Computed values

| compound | symmetry | system | method | remark | calculated direct band gap [eV] | lab value |
|---|---|---|---|---|---|---|
| Na6ZnS4 | P63mc | - | HSE06@PBE | - | 3.219 | band gap = 3.47 eV (diffuse reflectance) |
| Ti3Pt3Ge2Si | P3m1 | -1% biaxial strain in the (0001) plane | PBEsol | - | 1.359 | - |
| In4TeSe2S | R3m | -0.75% equibiaxial strain in (0001) | LDA | - | 0.173 | - |
| spinel cadmium indate | Fd-3m | - | mBJ | - | 2.919 | - |
| hafnium titanate | P-4m2 | same cell size and shape as HfZrO4 | r2SCAN+rVV10 | - | 2.585 | - |
| GeSnSi4N8 | P1 | -2.4% strain applied along the [100] axis | vdW-DF-C09 | - | 2.993 | - |
| Zn2HfSiO6 | R3 | - | PBE0@PBE | - | 6.329 | - |
| FeCo2NiB4 | Pm | +2% strain applied along the [010] axis | r²SCAN | doubtful: the gap is so narrow that the bands may be crossed or inverted | 0.390 | - |
| SbPbAsO6 | P312 | - | LDA (VWN) | - | 2.340 | - |
| Ga8Se7S | P3m1 | external pressure of 1.5 GPa | PBE0@PBE | - | 2.160 | - |
| Cd2SnGeO6 | R3 | +1% equibiaxial strain in (0001) | HSE06@PBE | - | 1.972 | - |
| InGaAl2Sb4 | P-4m2 | +2% strain applied along the [110] axis | HSE06@PBE | - | 0.810 | - |
| Janus SnSSe | - | - | PBE+D3(BJ) | - | 1.233 | - |
| delafossite silver indium oxide | R-3m | -3.6% equibiaxial strain in (10-10) | HSE06+D4 | - | 2.853 | unstrained AgInO2 (3-layer polytype, R-3m): smallest direct gap = 3.0 eV (powder, diffuse reflectance) |
| Pb3GeO4 | Cm | - | PBE | - | 1.544 | - |
| titanium orthosilicate | Cmmm | - | WC | - | 1.051 | - |
| AuSbF4 | Cmmm | - | LDA | - | 0.497 | - |
| W2MoSi6 | C222 | +2% biaxial strain in the (001) plane | HSE06 | - | 0.757 | - |
| MgPbS2 | Pmmn | -1% strain applied along the [100] axis | LDA | - | 1.395 | - |
| InAlO3 | R32 | - | PBEsol | - | 2.784 | - |
| GeSi3O8 | Pmmm | +0.8% equibiaxial strain in (001) | HSE06@PBE | - | 5.756 | - |
| Sn2S3Se | - | sheet | LDA | - | 0.285 | - |
| InSb3Te6 | - | sheet, same cell size and shape as BiSb3Te6 | HSE06 | - | 1.151 | - |
| chalcopyrite AgGaS2 | I-42d | +2% biaxial strain in the (001) plane | revPBE | - | 1.015 | unstrained AgGaS2 (I-42d): band gap = 2.7 eV |
| cubic zinc sulfide | - | +3% equibiaxial strain in (001) | HSE06@PBE | - | 3.132 | unstrained ZnS (zincblende, F-43m): band gap = 3.7 eV (300 K) |
| hawleyite (cadmium sulfide) | - | - | HSE06+D3(BJ) | - | 2.204 | band gap = 2.4 eV (zincblende, 300 K, direct) |
| MgZn5O6 | Cm | - | PBE | - | 1.058 | - |
| LiZnP | F-43m | +2.25% uniaxial strain along [110] | HSE06@PBE | - | 2.465 | - |
| GeBi2Se2Te2 | Imm2 | - | HSE06 | - | 0.336 | - |
| CuAlNBr | I2_12_12_1 | -0.8% equibiaxial strain in (001) | PBEsol | - | 0.863 | - |
| Cu2SnWO6 | R-3 | - | LAK | - | 0.780 | - |
| BiAsTe | P3m1 | - | r2SCAN+D3(BJ) | doubtful: the gap is so narrow that the bands may be crossed or inverted | 0.256 | - |